Ca₂MnSe₃ in Cmcm, AFM, alternating (001) planes / BLYP / largest local spin magnetic moment μ_spin 4.163 μ_B
Li2NiPbO4 in P2/m / r²SCAN / largest local spin magnetic moment μ_spin 1.667 μ_B
Cs₂MoI₃Br₃ in P3̄m1, (0001) in-plane biaxial strain of +2% / rMGGAC (remark: doubtful) / largest local spin magnetic moment μ_spin 1.828 μ_B
CuMnO2 in R-3m / HSE / largest local spin magnetic moment μ_spin 4.004 μ_B [measured: CuMnO2 (triclinic low-temperature crednerite (C-1 setting), P-1): ordered moment = 3.03 μB (for Mn, 4 K, neutron powder diffraction)]
NiGeO₃ in R3̄, R3̄ chemical order, 25% hetero-pairs / r²SCAN / largest local spin magnetic moment μ_spin 1.683 μ_B
LaCo₂ in Fd3̄m, ferromagnetic order / GGA-PBEsol / largest local spin magnetic moment μ_spin 0.075 μ_B
CsMnBr₃ in P6₃/mmc, (0001) in-plane biaxial strain of +2% / GGA-PBEsol (remark: not the ground state) / largest local spin magnetic moment μ_spin 4.371 μ_B / spin-orbit-induced magnetic anisotropy energy (positive for an easy axis) -0.027 meV atom⁻¹ / K_MCA (> 0 for an easy axis) -0.131 MJ/m³ / local orbital moment on the most magnetic species 0.012 μ_B / ΔE vs. the undeformed cell 2.312 meV atom⁻¹ / average in-plane stress (tensile positive) 0.593 GPa [measured: unstrained CsMnBr3 (P63/mmc): ordered moment = 3.3 μB (for Mn, neutron diffraction)]
Nd₂MnO₄ in I4/mmm / HSE / largest local spin magnetic moment μ_spin 2.880 μ_B
Nd₂Zr₂O₇ in C2/m, constrained to the Gd₂Zr₂O₇ lattice / HLE16 / largest local spin magnetic moment μ_spin 3.149 μ_B [measured: unstrained Nd2Zr2O7 (cubic pyrochlore, Fd-3m): ordered moment = 1.26 μB (for Nd, 0.1 K, neutron diffraction)]
Ba₂IrCuO₆ in I4/m, (100) in-plane biaxial strain of +3% / HSE03 (remark: doubtful) / largest local spin magnetic moment μ_spin 1.644 μ_B
Ca₂RuIrO₆ in C2/m / HSE (remark: doubtful) / largest local spin magnetic moment μ_spin 1.583 μ_B
Pb₃V₂O₇ in I4/mmm / HSE / largest local spin magnetic moment μ_spin 1.110 μ_B